Sr2Bi2O5 (space group Pnma, no. 62) by optB88-vdW -> mean atomic volume 19 Å^3/atom
Cs4Ge(P2Se6)2 (space group Pca2_1, no. 29) by r2SCAN meta-GGA -> a-axis length 14.762 Å, lattice parameter b 7.733 Å, c-axis lattice parameter 25.021 Å; vs observed: a = 14.327, b = 7.62, c = 24.63 Å (293 K, diffraction, on the paper's own axes)
Ba2BiInS5 (space group Cmc2_1, no. 36) by DFT (PBEsol) -> formation enthalpy -1.3 eV/atom
cubic caesium silver indium chloride by PBE0 -> computed bandgap energy 3.3 eV